First-principles data

Crystal & Space group & System & Theory & Remark & Result & measured \\
\hline
AlTaO4 & P-4m2 & - & RPBE & doubtful: it includes the strain energy of another functional's geometry & E$_{form}$ -2.5 eV per atom & - \\
orthorhombic Fe$_{3}$Ni$_{5}$ & Pmm2 & - & PET-OMat-S (machine-learned potential) & - & bulk elastic modulus 172 GPa & - \\
hexagonal Re$_{3}$Co$_{3}$Pt$_{2}$ & P$\bar{6}$m2 & +0.75% shear strain between [11-20] and [0001] & DFT (PBEsol) & - & average nearest-neighbour interatomic distance 2.572 Å; minimum first-shell coordination distance d$_{min}$ of Pt 2.606 Å; longest Pt bond length in the first coordination shell 2.693 Å & - \\
W2Se3Te & P3m1 & +0.5% biaxial strain in the (0001) plane & r2SCAN meta-GGA & doubtful & electron effective mass m* 0.49 m_0 & - \\
HfZr3O8 & I-42m & - & r2SCAN meta-GGA & doubtful & direction-averaged hole mass m$_{h}$ (harmonic mean) 1.538 m_0 & - \\
cubic Pb$_{2}$HfTiO$_{6}$ & Fm$\bar{3}$m & -2.4% uniaxial strain along [110] & mBJ & - & computed electronic band gap 3.1 eV & - \\
rhombohedral NaAsNBr & R3m & - & PET-MAD-S 1.6 (machine-learned potential) & without LO-TO splitting & top zone-centre optical mode 447 cm^-1 & - \\
tetragonal GaScN$_{2}$ & P4/mmm & - & DFT-LDA & - & cell volume per atom 10 Å3/atom & - \\
tetragonal NbAs$_{2}$ & I4/mmm & on the lattice of NbSi2 & DFT (PBE) & - & density of states within about 0.2 eV of the Fermi energy 0.406 states/eV per atom; average Fermi velocity 8.549 10⁵ m/s & - \\
hexagonal Co$_{5}$Cu$_{3}$ & P$\bar{6}$m2 & - & PET-OMat-S (machine-learned potential) & - & lowest zone-centre optic mode frequency (negative when imaginary) 50.01 cm^-1 & - \\
hcp Cd & P63/mmc & - & vdW-DF-C09 & - & cell volume per atom 20 Å3/atom & volume = 21.59 Å³/atom (diffraction) \\
tetragonal Ba$_{2}$ZrSnO$_{6}$ & P4/mmm & - & SevenNet-0 (machine-learned potential) & without LO-TO splitting & top zone-centre optical mode 708 cm^-1 & - \\
BC8 Ge & - & at 4 GPa & DFT (PBE) & without LO-TO splitting & top zone-centre optical mode 255 cm^-1 & Ge (diamond, Fd-3m) at ambient pressure: highest zone-centre phonon = 300.7 cm⁻¹ (single crystal, 298 K, Raman scattering) \\
CsCl-type ZrRh & - & - & DFT (PBE) & - & calculated density 9.024 g cm⁻³; average nearest-neighbour interatomic distance 2.852 Å; unit-cell edge length a 3.293 Å; Zr-site bond length averaged over the 8 nearest neighbours 2.852 Å & a = 3.255 Å (CsCl-type, high-temperature form) \\
monoclinic Li$_{4}$LaNbN$_{4}$ & P2/m & - & PET-OMat-S (machine-learned potential) & - & G$_{Hill}$ 77.14 GPa; modulus of elasticity (Hill average) 182.4 GPa & - \\
rhombohedral TiVC$_{2}$ & R$\bar{3}$m & -3% biaxial strain in the (11-20) plane, other dimensions held & GFN1-xTB (tight binding) & - & strain energy per atom 29.81 meV atom⁻¹; mean in-plane normal stress in the tension-positive convention -19.05 GPa & - \\